formula  symmetry  system  experiment  method  remark  result
C22H14N2  No. 14  at 4 GPa  -  TASK  doubtful  electron effective mass 1.26 m_e
Ca2GeSb2  No. 36  -  -  r2SCAN meta-GGA  -  formation energy -0.76 eV/atom
MgGa2SiN4  No. 25  -  -  PET-OMAD-S (machine-learned potential)  -  shear modulus (Hill average) 91.92 GPa; Young's modulus (Hill average) 233.8 GPa; Poisson's ratio (Hill average) 0.272; longitudinal speed of sound in a polycrystal 7.955 km/s; transverse speed of sound in a polycrystal 4.455 km/s; elastic Debye temperature 661.6 K
carbon bisulfide  No. 136  -  -  DD-RSH-CAM  -  calculated band gap 5.12 eV
TaNb  I41/amd  -  -  DFT-LDA  -  density of states within about 0.4 eV of the Fermi level 1.421 states/eV per atom
SrSbAsO6  No. 162  -  -  TASK  -  calculated band gap 4.28 eV
Ir2PtNiSi4  No. 38  -  -  PET-OMat-S (machine-learned potential)  without LO-TO splitting  highest zone-center phonon 416 cm-1
La2Co2SiGeP2  No. 11  no spin  -  DFT-LDA  -  density of states within about 0.4 eV of the Fermi level 0.614 states/eV per atom; energy relative to the ferromagnetic start 0.00 meV per Co atom
Ba2IrCuZn4  No. 38  -  -  r2SCAN meta-GGA  -  formation energy -0.26 eV/atom
Ta2Zn  No. 69  +2% uniaxial strain along [010], other dimensions held  -  GGA-PBEsol  -  reflectance at 589 nm 54.05 %; refractive index at 589 nm 3.111; extinction coefficient at 589 nm 3.190; refractive index at 193 nm 1.463; extinction coefficient at 193 nm 2.552
FeCu2Al4  No. 139  -  -  r2SCAN meta-GGA  -  volume 13.7 Å³/atom
MnPSiO  No. 26  -  -  PET-OMat-S (machine-learned potential)  without LO-TO splitting  highest zone-center phonon 983 cm-1
Hf2ZrNbS8  No. 156  at 8 GPa  -  r²SCAN+D3(BJ)  -  volume 18.8 Å³/atom
C8H12O4  No. 2  at 6 GPa  C8H12O4 (P-1) at ambient pressure: volume 8.54 Å³/atom (298 K, diffraction)  HSE06+D3(BJ)  -  volume 6.6 Å³/atom
Ir3CuAl6  No. 156  +2% biaxial strain in the (0001) plane  -  r2SCAN meta-GGA  -  lattice constant a 4.247 Å; lattice constant c 10.12 Å; density 8.426 g/cm³; mean distance to the nearest neighbour 2.492 Å; shortest distance from Al to its first shell of neighbours 2.423 Å; longest distance from Al to its first shell of neighbours 3.214 Å
LaAlS3  No. 167  -3% uniaxial strain along [1-100]  -  HSE06 hybrid DFT  -  energy relative to the unstrained cell 3.540 meV/atom; uniaxial stress, positive in tension -2.278 GPa